First-principles data

1. Zr3TiSeTe7 in P3m1, point defect I_Te (site 6 of 7), 1/21 substitution: rVV10 density of states within about 0.4 eV of the Fermi level 0.500 states/eV per atom
2. ErTl in Pm-3m: SevenNet-0 (machine-learned potential) volume 26.9 Å³/atom; vs experiment: volume = 25.41 Å³/atom (diffraction)
3. Sn3Ge2Si7 in Cm, point defect V_Si⁰ (site 3 of 7), supercell of 36 atoms: DFT (r2SCAN) density of states within about 0.4 eV of the Fermi level 0.101 states/eV per atom
4. Pt2NiCuAl2 in R3m: r²SCAN+SOC density of states within about 0.4 eV of the Fermi level 0.506 states/eV per atom
5. BiAsSe3 in R3m, 2D sheet, 2L: r²SCAN+rVV10 electron affinity 5.01 eV
6. Pb4CdTe2S3 in Immm: AM05 (remark: doubtful: it includes the strain energy of another functional's geometry) energy of formation -0.38 eV/atom
7. L12 ZrAl3 in Pm-3m, point defect Ta_Zr, 1/8 substitution: DFT-LDA density of states within about 0.4 eV of the Fermi level 0.442 states/eV per atom
8. VMo2NbS8 in Cm, neutral vanadium on the molybdenum site (site 1 of 2), supercell of 24 atoms: DFT (PBEsol) density of states within about 0.4 eV of the Fermi level 0.610 states/eV per atom, spin polarisation near the Fermi level -3.23 %, net spin moment of the cell 1.236 μB, largest spin moment on one atom 0.475 μB
9. Hf5ZrN5 in C2/m: DFT (r2SCAN) density of states within about 0.4 eV of the Fermi level 0.345 states/eV per atom
10. (10-10)-oriented wurtzite LiBr surface, d_slab = 7.2 Å: hybrid DFT (HSE06) electron affinity 1.82 eV
11. Au2Cu3Al2, thin film exposing the (001) face, thickness ≈ 13 Å, indices referred to the ordered cell, In substituted for the outermost Al: HISS calculated band gap 0.00 eV
12. Ca2LaAg2Ge2 in R-3m, (11-20) surface, 6.8 Å film: DFT (r2SCAN) mean distance to the nearest neighbour 2.827 Å, distance between the film's outermost nuclei 5.581 Å, shortest distance between two atoms 2.600 Å